We ran PBE on Li7AgO4 (R-3m) and found that its formation enthalpy is -1.4 eV atom⁻¹.

When NbTa2TiO8 (Cmm2) is calculated with LAK, the electronic density of states near the Fermi level (within about 0.4 eV) is 0.301 states/eV per atom.

We ran PBEsol on TiMoSi4 (Amm2) and found that its cell volume per atom is 14 Å³ per atom.

Experimentally, unstrained BiTe (P-3m1) has a volume of 33.94 Å³/atom (diffraction). When BiTe (P-3m1) (-1.6% biaxial strain in the (0001) plane) is calculated with GFN1-xTB (tight binding), the cell volume per atom is 31 Å³ per atom.

When Heusler Co2MnSb is calculated with PBE, the cell volume per atom is 14 Å³ per atom.

We ran PBE on Al4WTi (Amm2) and found that its electronic density of states near the Fermi level (within about 0.2 eV) is 0.444 states/eV per atom.

We ran CHGNet 0.3.0 (machine-learned potential) on GeSc2Se2Te2 (Imm2) (-1% uniaxial strain along [001]) and found that its cell volume per atom is 27 Å³ per atom.

When NiCo2B (Pnma) is calculated with PBEsol, the cell volume per atom is 9 Å³ per atom.

We ran PBE on Zn3SSeTe (P3m1) (+1.5% biaxial strain in the (0001) plane) and found that its directional harmonic mean hole mass ⟨1/m_h*⟩⁻¹ is 0.209 m₀, its strain energy is 3.280 meV per atom and its mean in-plane stress σ_∥ (positive = tensile) is 1.554 GPa.

We ran GFN1-xTB (tight binding) on rutile TiO2 (P42/mnm) (-0.75% biaxial strain in the (001) plane) and found that its strain energy is 0.827 meV per atom and its mean in-plane stress σ_∥ (positive = tensile) is -1.909 GPa.

When ordered NaGe0.5Sn0.5O2 (P-6m2) is calculated with PBE+D3(BJ), the computed band gap E_g is 0.0 eV.

We ran PET-OMat-S (machine-learned potential) on ordered Ga0.75Al0.25N (Cm) (-1% biaxial strain in the (001) plane) and found that its cell volume per atom is 11 Å³ per atom.

When ordered Sc0.5In0.5N (R-3m) (+1% biaxial strain in the (0001) plane) is calculated with PBEsol, the strain energy is 3.021 meV per atom and the mean in-plane stress σ_∥ (positive = tensile) is 4.230 GPa.

We ran r2SCAN on Nb6TaN7 (R-3) (at 9 GPa) and found that its computed band gap E_g is 0.0 eV.

When Al2NiTa (Fm-3m) is calculated with PBE, the electronic density of states near the Fermi level (within about 0.2 eV) is 0.851 states/eV per atom and the mean carrier speed at the Fermi energy is 3.038 10⁵ m/s.

When monoclinic GaInO3 (-3% biaxial strain in the (001) plane) is calculated with PBEsol, the longest O bond length in the first coordination shell is 1.864 angstrom and the out-of-plane strain ε_⊥ for the (001) orientation is 2.390 %.

In the lab, unstrained PdSe2 (layered pentagonal, Pbca) shows a band gap of 0.5 eV (optical transmission and reflection). We ran PBEsol on PdSe2 (Pa-3) (-3% uniaxial strain along [111], other dimensions held) and found that its computed band gap E_g is 0.0 eV.

We ran rVV10 on rock-salt PbSe (Fm-3m) (started as R3m) and found that its ΔE (vs. Cmcm phase) is -52.39 meV per atom.

We ran PET-OMat-S (machine-learned potential) on CdHfO2Se (P4/mmm) (remark: without LO-TO splitting) and found that its ω_max(Γ) is 532 cm⁻¹.

We ran PET-OMat-S (machine-learned potential) on ordered W0.25Mo0.75 (C2/m) (-1% biaxial strain in the (010) plane) and found that its cell volume per atom is 16 Å³ per atom.

We ran RPBE on O3-type VNaS2 (remark: not the ground state) and found that its net magnetic moment μ is 0.5 μB/atom.

When ScTlSe2 (R-3m) (-3.6% uniaxial strain along [0001], other dimensions held) is calculated with PBEsol, the strain energy is 10.14 meV per atom and the uniaxial normal stress (compression negative) is -3.637 GPa.

We ran PBEsol on AuBiO2 (P3m1) and found that its computed minimum direct band gap is 0.776 eV.

When PtS (P4_2/mmc) is calculated with PET-OMAD-S (machine-learned potential), the softest optical mode frequency at q = 0 (negative if unstable) is 105.8 cm⁻¹.